Within HSE06, In3TaS4 in I-43m is found to have a theoretical smallest direct gap of 2.62 eV.
Na3InCl6 in P-31c, no. 163 was studied in HSE06, where its theoretical smallest direct gap equals 5.40 eV.
NbOBr2F in Cmcm, no. 63 was studied in HSE06, where its theoretical smallest direct gap equals 1.84 eV.
CdSb2O4 in Pbcn, no. 60 was studied in r²SCAN+D4, where its theoretical smallest direct gap equals 2.79 eV.
Within HSE06, Na2SnSe3 in Cc, no. 9 is found to have a theoretical smallest direct gap of 2.10 eV.
Within r2SCAN, CsRb3Zn2O4 in Cm is found to have a theoretical smallest direct gap of 2.62 eV.
Within HSE06, Y2MgTe4 in Fd-3m is found to have a theoretical smallest direct gap of 1.32 eV.
LaTeCl in P4/nmm, no. 129 was studied in HSE06, where its theoretical smallest direct gap equals 1.20 eV.
CsCaAs in Pnma was studied in HSE06, where its theoretical smallest direct gap equals 2.34 eV.
Ba2OTe in R-3m, no. 166 was studied in r2SCAN, where its theoretical smallest direct gap equals 1.87 eV. In experiments on Ba2OTe (P4/nmm), the band gap is 2.93 eV (single crystal, optical absorption edge).
PbHg(BO3)2 in R-3, no. 148 was studied in HSE06, where its theoretical smallest direct gap equals 2.46 eV.
Within HSE06, BaAgSF in P4/nmm, no. 129 is found to have a theoretical smallest direct gap of 2.52 eV.
Within HSE06, Be3Te2I2 in P-4m2, no. 115 is found to have a theoretical smallest direct gap of 3.25 eV.
Cd2SeS in Pmc21, no. 26 was studied in HSE06, where its theoretical smallest direct gap equals 1.84 eV.
Sb2Te5O16F8 in P-1, no. 2 was studied in HSE06+D3, where its theoretical smallest direct gap equals 3.41 eV, its density equals 5.76 g cm⁻³ and its formation energy ΔEcp relative to the most competing phases equals 36 meV per atom.
HgMoO4 in C2/c, no. 15 was studied in r2SCAN, where its theoretical smallest direct gap equals 2.82 eV.